When trigonal Sc3In2GaN6 in #156 is calculated with DFT-HSE06, the theoretical smallest direct gap is 2.290 eV.
When orthorhombic Mg3SSe2 in #71 (at 5 GPa) is calculated with DD-RSH-CAM, the theoretical smallest direct gap is 3.334 eV.
When rhombohedral Ti2Pt2GeSi in #160 is calculated with DFT-HSE06, the theoretical smallest direct gap is 2.050 eV.
We ran mBEEF on monoclinic Cd4Se2STe in #6 and found that its theoretical smallest direct gap is 0.911 eV.
When rock-salt CdS in Fm-3m is calculated with DFT-PBEsol (remark: doubtful: the gap is so narrow that the bands may be crossed or inverted), the theoretical smallest direct gap is 1.842 eV. In the lab, CdS (P63mc) shows a band gap of 2.58 eV (at 1.3 K).
We ran DFT (LDA) on orthorhombic Li2AgAuSnS4 in #23 and found that its theoretical smallest direct gap is 0.765 eV.
When rhombohedral NaYBi2O6 in #146 is calculated with DFT-r2SCAN, the theoretical smallest direct gap is 1.281 eV.
When wurtzite cadmium selenide (uniaxial strain ε = +1% along [1-100]) is calculated with DFT-HSE06, the theoretical smallest direct gap is 1.535 eV. When unstrained CdSe (P63mc) is measured, the band gap is 1.7 eV (bulk).